Formula	Symmetry	Method	Volume [Å³/atom]	expt.
TaIrO4	C2/m	DFT-PBEsol	13.1	-
Sr2CdAs2	Cmc21	DFT-HSE06	29.1	volume = 28.52 Å³/atom (150 K, diffraction)
HfZrPdS6	P1	PET-MAD-S 1.6 (machine-learned potential)	22.1	-
TlInCdGeSe4	I222	rev-vdW-DF2	27.6	-
LiCuNb2Se6	R3	DFT-PBEsol	20.2	-
SrCaMg8Ge6	I4/mmm	WC	22.4	-
K2TlAgH4	Imm2	DFT-HSE06	18.8	-
TaNb2Ge2	P4/mbm	DFT-r2SCAN	16.6	-